{"compound": "ScCaS2", "space_group": "R-3m", "method": "SCAN", "enthalpy of formation [eV/atom]": -2.26}
{"compound": "VTe2", "space_group": "P-3m1", "method": "rVV10", "mean atomic volume [Å³ per atom]": 26.6, "experiment": "VTe2 (C2/m): volume 24.47 Å³/atom (diffraction)"}